DFT results

rhombohedral germanium(II) telluride, under biaxial strain of +1.5% in the (0001) plane | MACE-MPA-0 (machine-learned potential) (remark: without LO-TO splitting) | highest Γ-point phonon frequency 133 cm⁻¹ [expt.: unstrained GeTe (rhombohedral, R3m): highest zone-centre phonon 122 cm⁻¹ (A1 mode, Raman)]
cubic perovskite monostrontium ruthenate, at a pressure of 2.5 GPa | HSE06 | highest spin moment of any atom 1.122 μB [expt.: SrRuO3 (Pnma) at ambient pressure: ordered moment 1.4 μB (for Ru, neutron powder diffraction)]
tetragonal niobium monoarsenide in I4$_{1}$md | PBEsol | lowest zone-center optical phonon frequency (negative if imaginary) 147.1 cm⁻¹
PdNiCu4Ga4 in P4mm | SevenNet-0 (machine-learned potential) (remark: doubtful: it relaxed to a cell whose proportions differ from the given one's by over 8%) | average volume per atom 14 A^3/atom
monoclinic Hf$_{6}$CN$_{5}$ in C2/m, uniaxial strain ε = -1.6% along [100] | r2SCAN | distance from Hf to its farthest first-shell neighbor 2.292 Å | mean transverse strain ε$_{trans}$ 0.308 %
trigonal ordered W$_{0.5}$Mo$_{0.5}$STe in P3m1, under biaxial strain of -2% in the (0001) plane | PET-OMAD-S+D3(BJ) (machine-learned potential) | energy difference ΔE with respect to the unstrained lattice 11.02 meV/atom | mean in-plane stress (negative in compression) -4.835 GPa
α-trigermanium tetranitride | PBE | crystallographic density D$_{x}$ 5.072 g/cm3 | mean nearest-neighbour distance 1.852 Å | a 8.304 Å | unit-cell edge length c 6.006 Å | average distance from the Ge site to its 4 nearest neighbors 1.859 Å [expt.: density 5.25 g/cm³ (α), a = 8.202, c = 5.941 Å (powder)]
cubic MoCd$_{2}$SiO$_{6}$ in Fm-3m | MACE-MPA-0 (machine-learned potential) | isotropic aggregate V$_{P}$ 6.283 km/s | polycrystalline transverse sound velocity 2.716 km/s | Debye temperature (elastic) 408.9 K
orthorhombic ZrSc$_{2}$GeO$_{7}$ in Cmc2$_{1}$ | PBE | a 3.521 Å | lattice parameter b 28.95 Å | unit-cell edge length c 5.262 Å | crystallographic density D$_{x}$ 4.530 g/cm3 | mean nearest-neighbour distance 1.953 Å
monoclinic ordered Hf$_{1.5}$Zr$_{1.5}$GeO$_{8}$ in C2 | LAK (remark: doubtful: it includes the strain energy of another functional's geometry) | E$_{form}$ -3.4 eV per atom
TiVO4 in P-421m, -3% uniaxial strain along [001], other dimensions held | PBEsol (remark: doubtful) | energy difference ΔE with respect to the unstrained lattice 13.67 meV/atom
monoclinic InY$_{5}$N$_{6}$ in C2/m | LDA | m$_{e}$* 0.27 m_0
monoclinic AlGa$_{5}$P$_{6}$ in Cm, strained +0.75% in shear between [001] and [010] | PBE | mean nearest-neighbour distance 2.380 Å | d$_{min}$(Ga–first shell) 2.380 Å | distance from Ga to its farthest first-shell neighbor 2.389 Å
β-Sb2Te3 in C2/m, at 0.5 GPa | PBE+D3(BJ) | distance from Sb to its farthest first-shell neighbor 3.269 Å | volume change -1.501 %
hexagonal MoHfN$_{2}$ in P-6 | r2SCAN | average volume per atom 12 A^3/atom
TiWCo6 in P4/mmm | LDA | density of electronic states g(E) within roughly 0.2 eV on either side of the Fermi level 1.005 states/eV per atom